formula, symmetry, case, functional, remark, ionization potential [eV], experimental value
tetragonal SiS2, I-42d, "(110) surface, 11.7 Å film", HSEsol, -, 7.50, -
wurtzite MgTe, P63mc, "(10-10) surface, 11.9 Å film", PBE+D3(BJ), -, 5.77, -
Li2ScInO4, I-4m2, "(100) surface, 6.4 Å film", r2SCAN, -, 5.42, -
c-Si, -, "(110) surface plane, hydrogen-terminated film, 5.8 Å thick", PBEsol, -, 4.83, -
SnSSe, P3m1, "sheet, 1 layer", BLYP+D3, doubtful, 5.94, -
LiCuBr2, #31, "(100) surface plane, slab thickness = 6.0 Å", PBEsol, -, 5.30, -
PbCaH4, #31, "(100) surface plane, slab thickness = 7.2 Å", r2SCAN, -, 4.74, -
In2Si2O7, #12, "(110) surface plane, slab thickness = 5.2 Å", HSE06@PBE, -, 8.66, -
2H-WSSe, -, "two-dimensional (2D) nanosheet, 2-layer stack", LDA, doubtful, 5.92, -
CdBiO2Cl, #11, "two-dimensional (2D) nanosheet, 2-layer stack", PBE+D3(BJ), -, 7.07, -
TlBiSeTe, #160, "(11-20) surface plane, slab thickness = 4.3 Å", LDA, -, 4.95, -
alpha-LiAlO2, R-3m, "(11-20) surface, 7.0 Å film", PBE, -, 5.67, -
AuScSSe, #156, "two-dimensional (2D) nanosheet, 1 ML", LDA, doubtful, 5.36, -
PtS2, P-3m1, "sheet, 3 layers", rSCAN, -, 5.68, -
MgSnO2, #11, "(010) surface plane, slab thickness = 3.6 Å", PBEsol, -, 4.77, -
ScY2AlO6, #187, "(11-20) surface plane, slab thickness = 5.3 Å", HSEsol, -, 5.88, -
GeSe, -, sheet, PBEsol, -, 4.28, -
cassiterite (SnO2), -, "(100) surface plane, slab thickness = 9.5 Å", PBEsol, -, 8.10, "SnO2 (rutile, P42/mnm): ionisation energy 8.5 eV"
Al2PAs, #156, "(11-20) surface plane, slab thickness = 7.9 Å", PBE+D3, -, 5.56, -
WMoSe4, #51, "two-dimensional (2D) nanosheet, 1 ML", optB86b-vdW, -, 5.37, -
ZrO2, -, "(010) film, about 8 Å thick, with Ti for the outermost Zr", LDA, -, 5.14, -
Sb2Te2Se, -, two-dimensional (2D) nanosheet, PBEsol, -, 5.00, -
KSbO3, R-3, "(10-11) surface, 13.6 Å film", PBEsol, -, 4.85, -
Sc2AlN3, I4/mmm, "(110) surface, 4.4 Å film", LDA, -, 3.93, -